At the N12 level, a neutral vacancy on the F sublattice (V(F)) (site 1 of 3) in orthorhombic CsY2F7 (space group Cmmm) (supercell size: 40 atoms) (remark: doubtful) shows a net spin magnetic moment per cell of 0.000 μ_B and a largest single-site spin moment (m_max) of 0.000 μ_B.

According to r2SCAN-L, neutral antisite Ta on the Nb sublattice (Ta(Nb)) (site 3 of 3) in monoclinic ordered HfTa0.25Nb0.75N2 (space group Pm) (32 atoms per supercell, pure elements as reference) (remark: doubtful: it includes the strain energy of another functional's geometry) has a defect formation energy of 0.19 eV.

According to DFT (PBEsol), a Si-on-In substitution (Si(In)) (site 2 of 2) in trigonal KInBr3 (space group P-3) (substituted fraction x = 1/8) has a substitutional energy of 1.80 eV.

At the HSE06 hybrid DFT level, a Sb-on-Ge substitution (Sb(Ge)) (9-fold site) in orthorhombic Pd3Ni4Ge4 (space group Imm2) (substituted fraction x = 1/12) shows a substitutional energy of 0.49 eV.

According to r2SCAN+rVV10, a neutral O interstitial defect (O(i)) in tetragonal CaMg14Zr (space group P4/mmm) (32 atoms per supercell, pure elements as reference) (remark: doubtful: it includes the strain energy of another functional's geometry) has a defect formation energy of -4.78 eV.

According to HSE06 hybrid DFT, TiRu4SiGe2 (space group Pmmm) has a calculated Eg of 0.00 eV.

At the M05 level, BaCu2Se2 (space group Pnma) shows a calculated Eg of 2.69 eV. When it is measured, the band gap is 1.63 eV (diffuse reflectance).

At the vdW-DF2 level, a tetragonal Ti8Zn(100) slab (space group I4/mmm) (film thickness 8.6 Å) shows a calculated Eg of 0.00 eV.

At the PET-OMat-S (machine-learned potential) level, tetragonal ZnIn2Se4 (zinc indium selenide) (space group P-42m) shows a Voigt–Reuss–Hill shear modulus of 18.21 GPa, a Hill-averaged Young's modulus of 46.36 GPa, a c11 of 48.82 GPa, a c12 of 26.43 GPa, a c13 of 27.22 GPa and a c33 of 47.01 GPa.

At the WC level, a (001)-cut slab of Nb2Co7 (roughly 12 angstroms thick) shows a workfunction of 4.63 eV.

According to DFT-LDA, a neutral vacancy on the In sublattice (V(In)) (site 1 of 2) in triclinic ordered In0.4Ga0.6P0.8Sb0.2 (space group P1) (supercell size: 30 atoms) (remark: doubtful) has a net spin magnetic moment per cell of 0.998 μ_B.

At the DFT (PBEsol) level, HfTaCrN3 (space group C2/m) shows a density of states N(E) averaged over approximately EF ± 0.4 eV of 0.415 states/eV per atom, a spin polarization near EF of -3.71 %, a Voigt–Reuss–Hill shear modulus of 141.1 GPa, a Hill-averaged Young's modulus of 363.0 GPa, a frequency of the highest optical mode at Γ in the computed cell of 688.6 1/cm and a largest single-site spin moment (m_max) of 1.946 μ_B.